DFT results

CsKGe2Br6 (Pm), under uniaxial strain of -1% in the [100] direction by r2SCAN+D3(BJ) => volume 34.8 Å3/atom
KLaNBr (R3m), +1.6% (11-20) biaxial strain by PBEsol => volume 25.2 Å3/atom
elemental silver, pressurized to 12 GPa by EAM (force field) => volume 15.6 Å3/atom; vs experiment: Ag (Fm-3m) at ambient pressure: volume = 16.87 Å³/atom (diffraction)
sodium bismuthate(V) (C2/m) by LDA => volume 14.7 Å3/atom; vs experiment: NaBiO3 (R-3): volume = 14.30 Å³/atom (diffraction)
TiTaO4 (P-4m2), pressurized to 8 GPa by PBEsol => volume 9.7 Å3/atom
Mn3PtC (P-4m2) by r2SCAN => volume 12.5 Å3/atom
titanium monocarbide (P63/mmc), +2% (10-10) biaxial strain by PET-OMat-S (machine-learned potential) => volume 12.4 Å3/atom; vs experiment: unstrained TiC (Fm-3m): volume = 10.13 Å³/atom (diffraction)
ZrMoTe8 (P422) by LDA => volume 28.8 Å3/atom
trimagnesium diphosphide (P-3m1), +0.5% (0001) biaxial strain by PBEsol => volume 19.3 Å3/atom; vs experiment: unstrained Mg3P2 (Pn-3m): volume = 20.75 Å³/atom (diffraction)
B1 yttrium monosulphide by PBEsol => volume 20.3 Å3/atom; vs experiment: volume = 20.65 Å³/atom (diffraction)
TaSSe (P-6m2) by PBE+D3(BJ) => volume 20.1 Å3/atom
SiZr2NbO8 (P-4m2) by PBE => volume 11.0 Å3/atom
BiSe3 (R3m) by GFN1-xTB (tight binding) => volume 22.4 Å3/atom
Heusler VMn2Al by r2SCAN (remark: doubtful) => volume 13.9 Å3/atom
KH2PO3S (Cm), +1% (100) biaxial strain by PBE => volume 15.4 Å3/atom; vs experiment: unstrained KH2PO3S (Cm): volume = 14.40 Å³/atom (293 K, diffraction)
ordered LiCl0.75Br0.25 (P4/mmm) by PBEsol => volume 17.9 Å3/atom
MgTe (F-43m) by r2SCAN => volume 33.7 Å3/atom; vs experiment: MgTe (P63mc): volume = 32.42 Å³/atom (diffraction)
HfZr3N4 (R-3m), -2.25% uniaxial strain along [0001] by PBEsol => volume 11.6 Å3/atom
CoNb3S6 (P6322), -1.5% (0001) biaxial strain by GFN1-xTB (tight binding) => volume 15.0 Å3/atom
Hg2ZnSe3 (P3m1) by Stillinger-Weber (force field) => volume 26.2 Å3/atom
ordered Hf0.5Zr0.5O2 (P-4m2), under uniaxial strain of +1.2% in the [001] direction by revPBE => volume 11.7 Å3/atom
GaBNP (P3m1), pressurized to 1 GPa by rev-vdW-DF2 => volume 13.0 Å3/atom
Ba2NdIn (Fm-3m) by PBE => volume 41.4 Å3/atom
caesium iodide (Fm-3m) by PET-MAD-S 1.6+D3(BJ) (machine-learned potential) => volume 56.7 Å3/atom; vs experiment: CsI (Pm-3m): volume = 47.62 Å³/atom (diffraction)
CsGa7 (R-3m), under uniaxial strain of +2% in the [0001] direction by r2SCAN => volume 23.3 Å3/atom; vs experiment: unstrained CsGa7 (R-3m): volume = 22.97 Å³/atom (diffraction)
CsCl-type AuLi (Pm-3m) by rVV10 => volume 15.6 Å3/atom
herzenbergite (tin(II) sulfide) by rev-vdW-DF2 => volume 24.6 Å3/atom; vs experiment: volume = 24.19 Å³/atom (diffraction)
calcite-type scandium orthoborate by RPBE => volume 10.5 Å3/atom; vs experiment: volume = 9.93 Å³/atom (diffraction)
HfZrSiGe (Pm), -2% (001) biaxial strain by r2SCAN => volume 17.4 Å3/atom
MgPtO2 (R-3m) by PBE => volume 11.7 Å3/atom
Ti3CoSi4 (Pmmm), pressurized to 16 GPa by r2SCAN (remark: doubtful) => volume 12.3 Å3/atom
CsCl-type CoSi (Pm-3m) by PBEsol => volume 10.4 Å3/atom